First-principles data

Measurements on Sb2AsS2 (C2/m) find a volume of 24.04 Å³/atom (diffraction). Sb$_2$AsS$_2$ (space group C2/m) was studied in rVV10, where its cell volume per atom equals 26 Å³ per atom.

Within PBEsol, Y$_3$PSb$_2$ (space group P$\bar{3}$m1) (-0.75% equibiaxial strain in (0001)) is found to have a cell volume per atom of 26 Å³ per atom.

V$_{11}$Mo (space group Immm) was studied in HSE12s (remark: doubtful: it relaxed to a cell whose proportions differ from the given one's by over 8%), where its density of electronic states g(E) within roughly 0.4 eV on either side of the Fermi level equals 0.937 states/eV per atom.

In$_3$BAs$_4$ (space group R$\bar{3}$m) (under 6 GPa) was studied in PBEsol, where its density of electronic states g(E) within roughly 0.2 eV on either side of the Fermi level equals 0.417 states/eV per atom.

ordered In$_{0.5}$Ga$_{0.5}$P$_{0.75}$As$_{0.25}$ (space group R3m) was studied in vdW-DF-C09, where its formation energy equals -0.2 eV per atom.

In the lab, TiS3 (P21/m) shows a band gap of 1.3 eV. Within HSE06+D3, titanium trisulphide (space group P2$_1$/m) is found to have a computed minimum direct band gap of 1.078 eV.

AgH4C2N3S2 (space group P21/c) was studied in SevenNet-0+D3(BJ) (machine-learned potential), where its formation energy equals -0.2 eV per atom.

CoAu$_5$In$_2$ (space group Pmm2) was studied in r2SCAN, where its density of electronic states g(E) within roughly 0.2 eV on either side of the Fermi level equals 0.565 states/eV per atom, its electron spin polarization in an energy window around E$_F$ equals -44.73 % and its largest on-site spin moment equals 1.935 μB.

Within PBEsol, Ba$_2$Cu$_3$O$_5$ (space group Cmmm) is found to have a cell length a of 3.963 Å, a unit cell dimension b of 19.39 Å, a lattice parameter c of 3.809 Å, a crystallographic density D$_x$ of 6.187 g/cc and an average nearest-neighbor distance ⟨d$_{NN}$⟩ of 2.070 Å.

Cd3Mg5Te8 (space group R3m) was studied in BEEF-vdW (remark: doubtful: it includes the strain energy of another functional's geometry), where its formation energy equals -0.7 eV per atom.

Sr$_2$Ca$_2$Sb$_2$Se (space group I4/mmm) (at the lattice parameters of Ba$_2$Ca$_2$Sb$_2$Se) was studied in GLLB-SC, where its directionally averaged hole effective mass (harmonic mean) equals 0.348 m₀.

Experimentally, unstrained S (native sulfur, Fddd) has a band gap of 2.6 eV (approximate). sulphur (space group P2$_1$/c) (-3.6% equibiaxial strain in (100)) was studied in rev-vdW-DF2, where its computed energy band gap equals 2.0 eV.